DFT results

r²SCAN+rVV10 predicts that gamma′-Ni3Al has a Wulff shape elongation of 1, a particle flatness (Wulff model) of 1, a dominant facet family's share of the equilibrium crystal shape (ECS) area of 56 %, a mean specific surface energy of the Wulff polyhedron of 2.562 J/m2, a ΔE_f (5 nm particle) of -0.199 eV atom⁻¹ and a Wadell sphericity of the Wulff polyhedron of 0.94.
r²SCAN+U gives Li2CoTi4O4(AsO4)4 (space group P1) a compression modulus of 95 GPa.
HSEsol predicts that Cd2Zn2Te3Se (space group C2) has a total magnetic moment per atom of 0.00 μB/atom.
r²SCAN+rVV10 gives Ni2C6P2O9 (space group P-43m) a computed smallest direct gap of 3.69 eV.
HSE gives rhombohedral GeSe a computed smallest direct gap of 0.75 eV. In the lab, GeSe (Pnma) shows a smallest direct gap of 1.15 eV (single crystal, room-temperature absorption).
HSE gives GaAl3O6 (space group R-3) a computed smallest direct gap of 7.00 eV. Experimentally, GaAl3O6 (alloy, R-3c) has a band gap of 7.88 eV (film, XPS energy-loss onset).
HSE06 with spin-orbit coupling where it matters, at 300 K gives GaAlAsP (space group R3m) a m*_DOS,h (HSE06) of 0.55 m₀.
GGA-PBEsol predicts that Ba2ZnO3 (space group C2/c) has a total magnetic moment per atom of 0.00 μB/atom.
G0W0 with spin-orbit coupling predicts that Mg2ZnS3 (space group Cmc2_1) has a computed band gap of 4.91 eV.
r²SCAN+rVV10 gives SbAs3Se6 (space group P-1) a total magnetic moment per atom of 0.00 μB/atom.
r²SCAN+rVV10 predicts that SrGaGe2(10-12) (space group P-3m1) has a work function of 3.61 eV.
r²SCAN gives YPd8Cu4(100) (space group I4/mmm) a DFT-r2SCAN adsorption energy of atomic fluorine of -1.247 eV.
r²SCAN gives the (111) surface of Co2MnSb (space group P4/mmm) (slab: large) a DFT-r2SCAN adsorption energy of atomic carbon of 2.64 eV, an adsorption energy of CO calculated with the r²SCAN functional of -1.73 eV and a difference in adsorption energy (C minus CO) at the r2SCAN level of 4.37 eV.
r²SCAN gives ordoñezite (ZnSb2O6) a density of 6.60 g/cm^3, an energy relative to competing phases of -117 meV atom⁻¹ and a cohesion energy of 4.23 eV atom⁻¹. In the lab, it shows a density of 6.635 g/cm³ (ordoñezite).
r²SCAN predicts that the (02-21) surface of Li3Ga7 (space group R-3m) has a work function of 3.94 eV.
the study of a defect (r²SCAN+rVV10, against HSE06's band edges) gives iron at an interstitial site in ordered Sb2Se2.625S0.375 (space group P-1) a defect formation enthalpy at mid-gap E_F under the growth conditions most favourable to the defect of 1.40 eV and a formation energy of the interstitial with the Fermi level at midgap, referenced to the pure element of 0.75 eV.
HSE gives CsSbF6 (space group R-3) a computed smallest direct gap of 7.92 eV.
r²SCAN gives HfTaFe4 (space group P-3m1) an average volume per atom of 14.0 Å3/atom.
r²SCAN+rVV10 gives the (100) surface of CaLa2Bi2 (space group P4/mbm) an E_surf of 0.81 J/m2.
r²SCAN predicts that CsWN2 (space group Fd-3m) has a compression modulus of 124 GPa.
an optimally tuned hybrid (PBE-based, with a spin-orbit correction) predicts that YInO3 (space group P63cm) has a computed smallest vertical gap minus fundamental gap at the optimally tuned hybrid level of 0.28 eV.
r²SCAN predicts that SrS3 (space group P-42_1m) has a compression modulus of 43 GPa.
r²SCAN gives CaTi2O4 (space group Cmcm) a compression modulus of 195 GPa.
a hydrogen-like model (on r²SCAN's band mass) gives nitrogen at an interstitial site in Ca6Ge2O (space group P2_1/c) (remark: a hydrogen-like estimate) an acceptor ionization energy of 0.05 eV and a depth of the deepest CTL from the closest band edge of 0.05 eV.